HSE06 hybrid DFT run on BaMnSO (P2₁/m, monoclinic) finished: energy of formation = -2.10 eV per atom
DD-RSH-CAM run on 3R-zinc thioindate, +1.5% biaxial strain in the (0001) plane, other dimensions held finished: calculated smallest direct gap = 1.453 eV [experimental value: unstrained ZnIn2S4 (R3m): band gap 2.86 eV (300 K, direct, allowed, optical)]
r2SCAN meta-GGA run on KLaGeF₆ (P3, trigonal) finished: elastic Debye temperature = 305.6 K
r2SCAN+SOC run on LiMgLaPd₂ (I4̄m2, tetragonal), +0.8% uniaxial strain along [100] finished: density of states within about 0.2 eV of the Fermi level = 0.460 states/eV per atom, energy relative to the unstrained cell = 0.248 meV/atom, uniaxial stress, positive in tension = 0.507 GPa
r2SCAN meta-GGA run on Ca₂PtAu₅Al₄ (Cmmm, orthorhombic) finished: density = 9.915 g/cm³, mean distance to the nearest neighbour = 2.711 Å, lattice constant a = 5.779 Å, lattice constant b = 9.649 Å, lattice constant c = 8.219 Å, mean distance from Pt to its 8 nearest neighbours = 2.683 Å
r2SCAN meta-GGA run on ordered In₀.₄Ga₀.₄Al₀.₂As (R3m, rhombohedral) finished: lowest optical phonon at the zone centre (negative if imaginary) = 36.17 cm⁻¹, mean lattice thermal conductivity at 300 K = 17.62 W/(m K), lattice thermal conductivity across the c axis at 300 K = 20.38 W/(m K), mean lattice thermal conductivity at 300 K with a single isotope of each element = 17.75 W/(m K)
DFT (PBEsol) run on alpha-divanadium pentoxide (Pmmn, orthorhombic), +0.75% shear strain between [010] and [100] (remark: without LO-TO splitting) finished: top optical phonon = 1032 cm⁻¹ [experimental value: unstrained V2O5 (layered V2O5 (PDF 41-1426), Pmmn): highest zone-centre phonon 996 cm⁻¹ (powder, operando Raman spectroscopy)]
DFT-LDA run on Hf3TaC4 (Pmmm) finished: volume = 11.6 Å³ per atom